Calculated properties

## WMoO<sub>6</sub> (space group P4cc, #103)
GGA-PBEsol results
theoretical energy gap: 0.75 eV

## Sr2HfPbO6 (space group P4/mmm)
LDA+U results
theoretical energy gap: 0.70 eV

## ZrNb<sub>2</sub>N<sub>3</sub> (space group Immm, #71)
BLYP results
theoretical energy gap: 0.00 eV

## Hg<sub>2</sub>WO<sub>4</sub>, two-dimensional structure
GGA-PBE results
theoretical energy gap: 2.61 eV

## TlGaSeTe (space group Ima2)
HSE06@PBE results
theoretical energy gap: 0.91 eV

## TiPtIr2Si4 (space group Pm), -1.5% uniaxial strain along [001]
GGA-PBEsol results
theoretical energy gap: 0.00 eV

## cubic CsSnBr<sub>3</sub> (space group Pm-3m, #221)
WC results
theoretical energy gap: 0.20 eV

## YScIn<sub>2</sub>N<sub>4</sub> (space group Pm, #6)
GGA-PBEsol results
theoretical energy gap: 1.18 eV

## AgCrS2 (space group R3m), spins ferromagnetic
HSEsol results
theoretical energy gap: 1.76 eV

## wurtzite GaN (space group P63mc)
GW (G0W0@PBE) results
theoretical energy gap: 3.13 eV
experimental value: band gap = 3.39 eV (bulk)

## Be<sub>2</sub>C (space group Fm-3m, #225)
HSE06 hybrid DFT results
theoretical energy gap: 1.91 eV

## Pb<sub>2</sub>ZrTiO<sub>6</sub> (space group Pmm2, #25)
rVV10 results
theoretical energy gap: 2.34 eV

## ZnHgSeTe (space group Pmm2, #25), biaxially strained by +1% in the (100) plane, cell otherwise fixed
GGA-PBE results
theoretical energy gap: 0.00 eV

## LiAgP<sub>2</sub>Se<sub>6</sub> (space group C2, #5)
GGA-PBE results
theoretical energy gap: 0.62 eV

## Hf<sub>2</sub>S (space group P6<sub>3</sub>/mmc, #194), (0001)-plane biaxial strain: -2.4%
AM05 results
theoretical energy gap: 0.00 eV

## BaSrTi<sub>2</sub>O<sub>6</sub> (space group Cm, #8), (010)-plane biaxial strain: +1.6%
GGA-PBEsol results
theoretical energy gap: 2.18 eV
experimental value: BaSrTi2O6 (alloy, Pm-3m): band gap = 3.46 eV (film, optical absorption edge)

## TlAlF<sub>4</sub> (space group P4/mmm, #123)
HSE06@PBE results
theoretical energy gap: 5.44 eV

## Sn<sub>3</sub>SSe<sub>5</sub> (space group P3m1, #156), in the unit cell of Pt<sub>3</sub>SSe<sub>5</sub>
HSEsol results
theoretical energy gap: 0.00 eV
experimental value: unstrained Sn3SSe5 (alloy, P-3m1): optical gap = 1.41 eV (300 K, piezoreflectance)

## Au<sub>3</sub>PdCu<sub>4</sub>Sn<sub>4</sub> (space group Amm2, #38)
r2SCAN meta-GGA results
theoretical energy gap: 0.00 eV

## CrVS<sub>4</sub> (space group P2/m, #10)
GGA-PBE results
theoretical energy gap: 0.00 eV

## Sc<sub>3</sub>In<sub>2</sub>N<sub>5</sub> (space group I4/mmm, #139)
GGA-PBEsol results
theoretical energy gap: 0.28 eV

## cubic BaTiO<sub>3</sub>, [110]–[001] shear strain: +2.25%
GW (G0W0@PBE) results
theoretical energy gap: 2.97 eV
experimental value: unstrained BaTiO3 (Pm-3m): band gap = 3.41 eV (thermal gap from high-temperature equilibrium conductivity (above 600 C), conductivity minimum vs PO2)

## Mg<sub>4</sub>GeSiO<sub>8</sub> (space group P3m1, #156)
HSE06 hybrid DFT results
theoretical energy gap: 5.82 eV

## Mo3ReSe8 (space group Pmm2)
rVV10 results
theoretical energy gap: 0.00 eV

## Pb<sub>2</sub>GeSiO<sub>8</sub> (space group Cmm2, #35), biaxially strained by +1.5% in the (010) plane, cell otherwise fixed
HSE06 hybrid DFT results
theoretical energy gap: 0.90 eV

## MgSiO3 (space group Pbcn)
HSE06@PBE results
theoretical energy gap: 6.77 eV
experimental value: MgSiO3 (enstatite, Pbca): band gap = 8.8 eV (300 K, normal-incidence specular reflectance)

## ZrSnS<sub>4</sub>, two-dimensional structure
RPBE results
theoretical energy gap: 0.38 eV

## Sc<sub>3</sub>YAlN<sub>5</sub> (space group R3m, #160)
r2SCANh results
theoretical energy gap: 1.09 eV

## rocksalt InN
r2SCAN meta-GGA results
theoretical energy gap: 0.42 eV
experimental value: InN (wurtzite, P63mc): band gap = 0.7 eV (298 K, approximate)

## ZnGeAs<sub>2</sub> (space group Pna2<sub>1</sub>, #33)
GGA-PBE results
remark: doubtful: the gap is so narrow that the bands may be crossed or inverted
theoretical energy gap: 0.03 eV
experimental value: ZnGeAs2 (I-42d): band gap = 1.15 eV

## YScGa<sub>2</sub>O<sub>6</sub> (space group P-3m1, #164), (10-10)-plane biaxial strain: -1.5%
DFT-LDA results
theoretical energy gap: 2.67 eV

## GeSi3C3Sn (space group Pm), +1.5% uniaxial strain along [001]
r2SCAN meta-GGA results
theoretical energy gap: 0.00 eV